Calculated properties

## orthorhombic tridymite (SiO2) [C2221]
HSE06@PBE results
calculated E_gap: 7.41 eV
measured: SiO2 (phase not stated): band gap 9.0 eV (indirect)

## In5AlP4As2 [Cm], Sn substituting for In (site 5 of 5), 1 in 15
r2SCAN results
remark: doubtful
substitution energy E_sub: 1.35 eV

## Si [Ia-3, #206]
r2SCAN results
volume: 18.3 A^3/atom
measured: volume 18.26 Å³/atom (diffraction)

## InGaO3 [Cm, #8]
HSE06@PBE results
calculated E_gap: 2.74 eV
measured: InGaO3 (β-Ga2O3 type, C2/m): band gap 3.3 eV (approximate)

## Hg2ZnS2Se [P3m1, #156], (11-20) slab, slab thickness = 10.4 Å
PET-OMat-S+D3(BJ) (machine-learned potential) results
surface energy per unit area: 0.32 J m-2

## CuBr2, ultrathin sheet
PBE results
cell parameter a: 3.453 angstrom
length of lattice vector b: 8.251 angstrom
distance between the outermost atomic planes: 3.002 angstrom

## Sr3ZrTi2O9 [P-3m1, #164]
PBE results
remark: doubtful: it includes the strain energy of another functional's geometry
formation energy from the elements: -3.16 eV atom⁻¹

## ordered Ge0.5SiSn0.5C [P3m1, #156]
PET-OMat-S (machine-learned potential) results
K0: 110 GPa